DFT results

LDA run on perovskite compound DyAlO3, stress-free, space group Pnma, pseudocubic axes a ≤ b ≤ c (remark: this method missed its lab check) finished: lattice parameter along the a axis = 3.649 angstrom, lattice parameter b = 3.675 angstrom, lattice constant c = 3.675 angstrom, cell volume per formula unit = 49.27 Å³
LDA run on wurtzite GaN with Mg on 8.33% of the cation sites and Zr on 8.33% of the cation sites, (0001) film at +2% biaxial strain, one quasi-random Ga40Mg4Zr4N48 cell (remark: not checked against measurements) finished: cell parameter a = 3.271 angstrom, c = 5.085 angstrom
r2SCAN run on PdSe (P42/m) finished: unit-cell edge length a = 6.788 angstrom, lattice constant c = 6.961 angstrom; vs observed: a = 6.72, c = 6.9 Å (tetragonal)
LDA run on ZrO2 (polar orthorhombic Pca2₁) doped with Sc on 6.25% of the cation sublattice and charge-balanced by vacancies on 1.56% of O sites, (001) film at +3% biaxial strain, one quasi-random Zr30Sc2O63 cell (remark: not checked against measurements) finished: cell parameter a = 5.357 angstrom, lattice constant b = 5.166 angstrom, c = 4.946 angstrom
r2SCAN run on C16 Zr2Rh (remark: the lattice has imaginary phonons at 295 K in one or more functionals) finished: unit-cell edge length a = 6.492 angstrom, lattice constant c = 5.657 angstrom; vs observed: a = 6.494, c = 5.606 Å (CuAl2 type)
LDA run on perovskite cell of 8 SrTiO3 units with co-substitution of 2 Sr by La and 2 Ti by Sc, one quasi-random cell, stress-free, space group Cc, pseudocubic axes a ≤ b ≤ c (remark: not checked against measurements; its symmetry isn't settled) finished: lattice parameter along the a axis = 3.893 angstrom, lattice parameter b = 3.893 angstrom, lattice constant c = 3.895 angstrom, cell volume per formula unit = 59.02 Å³, mean octahedron–anion–octahedron bond angle = 163.3 degrees, largest deviation of α, β or γ from 90° = 0.2 degrees
r2SCAN run on LiSnS2 (R-3m) (remark: the lattice has imaginary phonons at 295 K in one or more functionals) finished: a (hexagonal axes) = 3.787 angstrom, c (hexagonal axes) = 18.795 angstrom
r2SCAN+rVV10 run on HfO2 (polar orthorhombic Pca2₁) doped with Bi on 12.5% of the cation sublattice and charge-balanced by vacancies on 3.12% of O sites, stress-free, one quasi-random Hf28Bi4O62 cell (remark: not checked against measurements) finished: cell parameter a = 5.315 angstrom, lattice constant b = 5.073 angstrom, c = 5.101 angstrom
LDA run on wz-GaN with a cation-site B concentration of 4.17%, (0001) film at 0% biaxial strain, one quasi-random Ga46B2N48 cell (remark: not checked against measurements) finished: cell parameter a = 3.127 angstrom, c = 5.100 angstrom
LDA run on Pca2₁ ZrO2 with 6.25% Ti on the cation sites, (111) film at -2% biaxial strain, one quasi-random Zr30Ti2O64 cell (remark: not checked against measurements) finished: cell parameter a = 5.156 angstrom, lattice constant b = 4.958 angstrom, c = 4.978 angstrom
RPBE run on ScAu2In (Fm-3m) finished: unit-cell edge length a = 6.868 angstrom; vs observed: a = 6.695 Å (polycrystal, powder X-ray diffraction)
PBEsol run on wz-ZnO with a cation-site Cd concentration of 50%, stress-free, one quasi-random Zn24Cd24O48 cell (remark: not checked against measurements) finished: cell parameter a = 3.415 angstrom, c = 5.439 angstrom